Simulation summary

Calculations on 6R-calcium disilicide(11-20) surface (space group R-3m) (5.8 Å slab) with RPBE yield a work function of 3.26 eV.

With PBEsol, we obtain for Ta2S5(010) surface (space group Pmmn) (15.0 Å slab) a work function of 5.37 eV.

With PBEsol, we obtain for ordered Hf0.5Zr0.5MoC2(010) surface (space group C2/m) (6.3 Å slab) a work function of 3.80 eV.

Calculations on a sheet of CdSnS3 (space group R3m) (3 layers) with PBE+D3(BJ) (remark: doubtful) yield a work function of 6.66 eV.

Calculations on lithium iron arsenide(100) surface (space group P4/nmm) (7.6 Å slab) with vdW-DF-C09 yield a work function of 4.03 eV.

With PBEsol, we obtain for the (001) surface of Pt2Mo-type VNi2 (space group Immm) (7.4 Å film) a work function of 4.48 eV.

With vdW-DF, we obtain for ordered PtGe0.5Si0.5(100) surface (space group Pmma) (9.8 Å slab) (remark: doubtful) a work function of 4.76 eV.

With PBE, we obtain for V substituting for Zr (site 1 of 2) in a sheet of Zr2N2ClBr (1 in 8) (remark: doubtful) a work function of 5.07 eV.

Calculations on a slab model of the (010) surface of Ba2AlSb (≈10-Å-thick layer, indices in the ordered crystal's lattice basis) with PBEsol yield a work function of 2.85 eV.

Calculations on cubic YSn3(111) surface (5.4 Å slab) with LDA yield a work function of 4.35 eV.

Calculations on aluminum(111) surface (7.0 Å slab) with PBE yield a work function of 3.87 eV. When the (111) surface of Al (Fm-3m) is measured, the work function is 4.24 eV (fcc, (111) face).

With revPBE+D3(BJ), we obtain for an In-for-Sn substitution in a sheet of stannous oxide (5.56% In doping) a work function of 4.39 eV.

Calculations on TiNbC2(10-10) surface (space group R-3m) (3.6 Å slab) with PBE yield a work function of 3.58 eV.

Calculations on ordered Ta0.5Nb0.5P(010) surface (space group Pmm2) (5.0 Å slab) with PBEsol yield a work function of 4.60 eV.

Calculations on a slab model of the (001) surface of TiRuSi (ca. 7 Å thick, in the ordered crystal's own setting, outermost Si sites occupied by Pt) with PBEsol yield a work function of 3.93 eV.

With PBEsol, we obtain for PtPdGeSi(100) surface (space group Pmn21) (5.4 Å slab) a work function of 4.70 eV.